{"compound": "PdSn4", "space_group": "Ccce", "method": "PET-OMat-S (machine-learned potential)", "mean atomic volume [Å³ per atom]": 25, "experiment": "volume 23.55 Å³/atom (diffraction)"}
{"compound": "tetragonal ordered ZrSn0.5Ge0.5O4", "space_group": "I-42m, no. 121", "method": "revPBE", "mean atomic volume [Å³ per atom]": 12}